AlGa2F9 (P-3m1) / DFT-PBEsol / elastic Debye temperature θ$_D$ 593.1 K
Cu2MnSiS4 (Pmn21) / DFT (r2SCAN) / volumetric mass density 3.819 g/cc / average distance from each atom to its closest neighbor 2.210 Å / a 7.489 Å / b-axis lattice constant 6.379 Å / cell length c 6.158 Å / mean nearest-neighbour (NN) distance of silicon for a coordination number of 4 2.142 Å; vs experiment: density = 3.7431 g/cm³ (orthorhombic, calculated from X-ray cell), a = 7.536, b = 6.442, c = 6.187 Å (295 K, powder XRD, on the paper's own axes)
Ta2NbC3 (P-3m1), (10-10) surface, 10.8 Å film / DFT (LDA) / average distance from each atom to its closest neighbor 2.096 Å / film thickness measured between the outermost atomic centers 9.595 Å / minimum nearest-neighbour distance 1.994 Å
ZrTi3VN5 (I4mm), (110) surface, 4.3 Å film / DFT-PBE / surface energy 1.2 J/m^2
SrCu$_2$S$_2$ (I4/mmm), S-site N ($\mathrm{N_{S}}$), 1 in 10 / PBE0 (remark: doubtful: the moment doesn't fit the electron count, so bands are partly filled on this k-mesh) / calculated max. energy gap near E$_F$ 1.320 eV / calculated E$_{LUMO}$ − E$_{HOMO}$ 0.000 eV / net μ$_{spin}$ per cell 0.750 Bohr magnetons / largest atomic spin magnetic moment 0.178 Bohr magnetons
Mg$_2$Cl$_3$Br (P$\bar{6}$m2) / DFT-PBEsol / K$_0$ 35 GPa
In$_3$Ga$_2$AlN$_6$ (P3m1), neutral In on the Ga site ($\mathrm{In_{Ga}}$) (site 2 of 2), 36-atom cell / DFT-PBEsol / average nearest-neighbor outward relaxation at the defect site 0.159 Å / maximum host-atom displacement 0.161 Å
Te5Se (P2), (100) surface, 5.8 Å film / PBE+D3 / valence band maximum below the vacuum level 5.3 eV
GaAl$_4$As$_5$ (I$\bar{4}$) / PBE+D3(BJ) / m$_h$* (harmonic average over directions) 0.211 mₑ
Pd2InAs (Pmn21), (100) surface, 3.5 Å film / DFT (LDA) / calculated band gap 0.0 eV
TiGeSi, (010) film, about 8 Å thick (on the ordered crystal's own axes) / PW91 / mean density of states in a window of roughly ±0.2 eV centred on E$_F$ 0.578 states/eV per atom
Mn3Co3AsP2 (P-62m) / DFT (r2SCAN) / mean density of states in a window of roughly ±0.4 eV centred on E$_F$ 0.428 states/eV per atom / spin polarization near the Fermi level -23.30 % / largest atomic spin magnetic moment 3.334 Bohr magnetons
ZrMoW$_2$Te$_8$ (Pm) / rVV10 (remark: doubtful: the cell and its end members may not have kept one structure) / enthalpy of mixing ΔH$_{mix}$ from the Pm end members ZrMo$_3$Te$_8$ and ZrW$_3$Te$_8$ 1.229 meV per atom
Ta$_3$Ge$_2$Si$_4$ (C222), (001) facet, 6.6 Å film / PET-OMat-S (machine-learned potential) / surface energy 2.1 J/m^2
NaMnP (P4/nmm), (100) facet, 7.4 Å film / DFT-PBEsol / average distance from each atom to its closest neighbor 2.472 Å / film thickness measured between the outermost atomic centers 6.025 Å / minimum nearest-neighbour distance 2.224 Å
Pb$_2$SeTe (P$\bar{1}$), (001) facet, 7.3 Å film / DFT (r2SCAN) / valence band maximum below the vacuum level 4.2 eV